Within DFT-LDA, the (110) surface plane of marcasite FeTe2 (Pnnm) (t_film = 11.9 Å) (remark: doubtful) is found to have a near-Fermi-level density of states (DOS, window half-width ≈ 0.2 eV) of 0.971 states/eV per atom. Within DFT (PBEsol), GaAlS3 (Cm) is found to have a V/N of 18.9 Å3/atom. Within PBE+D4, the (100) surface plane of AgKS4Sb2 (C2) (t_film = 10.2 Å) is found to have a calculated VBM–CBM gap of 1.36 eV. FN2RbW (P4/mmm) was studied in r2SCAN meta-GGA, where its near-Fermi-level density of states (DOS, window half-width ≈ 0.4 eV) equals 0.322 states/eV per atom. Within vdW-DF-C09, the (001) surface plane of ClNaO3 (P21/m) (t_film = 12.4 Å) is found to have a surface formation energy of 0.35 J/m2. CoFe3 (Cmmm) was studied in r2SCAN meta-GGA, where its near-Fermi-level density of states (DOS, window half-width ≈ 0.2 eV) equals 0.441 states/eV per atom, its ⟨vF⟩ equals 4.996 10⁵ m/s, its spin polarization P close to the Fermi level equals -41.25 % and its largest atomic spin magnetic moment equals 2.808 Bohr magnetons. TaW3Si8 (Cmmm) was studied in DFT-LDA, where its near-Fermi-level density of states (DOS, window half-width ≈ 0.4 eV) equals 0.232 states/eV per atom. Within rVV10, a freestanding sheet of 3R-MoS2 (3L) is found to have a mean NN distance of 2.435 Å, a thickness excluding van der Waals radii of 15.50 Å and a mean interlayer distance of 6.175 Å. Bi2Sb4Se3Te6 (C2/m) was studied in PET-OMat-S+D3(BJ) (machine-learned potential), where its lowest ω_opt(Γ) (< 0 if imaginary) equals 34.40 cm-1. Within DFT (PBEsol), BrCu4I3 (P-43m) is found to have a V/N of 25.0 Å3/atom. Within r2SCAN meta-GGA, Hg2Zn3S5 (Cm) is found to have a lattice parameter along the a axis of 6.808 Å, a lattice parameter b of 3.931 Å and a unit-cell parameter c of 16.58 Å. The (110) surface plane of Al2CoPtRu2 (P4mm) (t_film = 8.2 Å) was studied in DFT (PBEsol), where its magnetic moment equals 0.36 μB per atom. V substituting for Mo in NbMoSe4 (P-6m2) (1 in 4) was studied in r²SCAN+D3(BJ), where its mean dopant–neighbour distance over the 6 closest atoms equals 2.497 Å. GeInO7ScSi (P1) was studied in MACE-MPA-0 (machine-learned potential), where its Hill-averaged shear modulus GH equals 54.55 GPa, its Young's modulus (Voigt–Reuss–Hill average) equals 144.7 GPa, its frequency of the highest optical mode at Γ in the computed cell equals 1004 cm-1, its In2GeSiO7–Sc2GeSiO7 mixing energy (Cm endmembers as reference) equals 9.720 meV/atom, its Poisson's ratio (Voigt–Reuss–Hill average) equals 0.326 and its vL (polycrystal) equals 6.905 km s⁻¹. A Ta_Zr center in BaO6SrZr2 (I-42m) (1-in-8 replacement) was studied in DFT (PBEsol), where its substitution energy equals 2.16 eV. The (11-20) surface of HfWCN (P3m1) (7.4 Å film) was studied in DFT-LDA, where its near-Fermi-level density of states (DOS, window half-width ≈ 0.2 eV) equals 0.541 states/eV per atom. Within DFT (PBE), a Si_N center (site 2 of 6) in AlInN2 (Cm) (1-in-18 replacement) is found to have a total spin magnetic moment of the cell of 1.059 Bohr magnetons and a largest atomic spin magnetic moment of 0.198 Bohr magnetons. A Pb_Bi center in NiAs-type BiPt (P63/mmc) (1-in-16 replacement) was studied in DFT (PBE) (remark: doubtful: it includes the strain energy of another functional's geometry), where its substitution energy equals 0.00 eV. Within PET-MAD-S 1.6+D3(BJ) (machine-learned potential), a freestanding sheet of Sb2Te3 (R-3m) (2L) is found to have a cleavage energy Ecl of 0.37 J/m2. MoSi8W3 (P2/m) was studied in DFT (PBEsol) (remark: doubtful: the average over energy may be far from the value at the Fermi level itself, and can even change the other way), where its near-Fermi-level density of states (DOS, window half-width ≈ 0.4 eV) equals 0.122 states/eV per atom. The (100) surface plane of HfO4W (P21) (t_film = 9.8 Å) was studied in DFT (PBEsol), where its surface formation energy equals 1.27 J/m2. Within DFT (PBE), the (110) surface plane of 3C-CSi (F-43m) (9.2-Å-thick slab passivated with hydrogen) is found to have a valence band maximum below the vacuum level of 5.11 eV. Within PBE+D3(BJ), Sn3ZnO4 (I4mm) is found to have a static k value of 16.5. Within DFT (PBEsol), the (10-10) surface plane of MgZn2-type CaLi2 (t_film = 10.6 Å) is found to have a calculated VBM–CBM gap of 0.00 eV. A Mg_Na center in LuNaO2 (I41/amd) (1-in-8 replacement) was studied in DFT (PBE), where its lattice parameter along the a axis equals 4.530 Å, its unit-cell parameter c equals 10.14 Å, its mean dopant–neighbour distance over the 4 closest atoms equals 2.108 Å and its per-atom volume change ΔV/V0 equals 0.758 %. Within PET-MAD-S 1.6 (machine-learned potential), the (101) surface plane of Ge4Pt (P4/nbm) (t_film = 7.6 Å) is found to have a surface formation energy of 0.43 J/m2. CoGe (Pm-3m) was studied in PET-OMat-S (machine-learned potential), where its formation energy from the elements equals -0.03 eV/atom. The (111) surface plane of Cu (t_film = 8.3 Å) was studied in PW91, where its calculated VBM–CBM gap equals 0.00 eV. When bulk Cu (Fm-3m) is measured, the band gap is 0 eV (a metal, no gap). Within MACE-MPA-0 (machine-learned potential), a neutral H interstitial in La5Sn3 (P63/mcm) (32-atom cell, La-rich) is found to have a formation energy E_f of -0.94 eV. The (100) surface of FeCoNi (I4mm) (3.7 Å film) was studied in BLYP, where its calculated VBM–CBM gap equals 0.00 eV. Within vdW-DF2, the (10-10) surface plane of HfN3Zr2 (P-3m1) (t_film = 8.4 Å) is found to have a work function Φ of 3.63 eV. Within PET-OMat-S (machine-learned potential), Br2CsLi (P4/nmm) is found to have a bulk modulus of 14 GPa.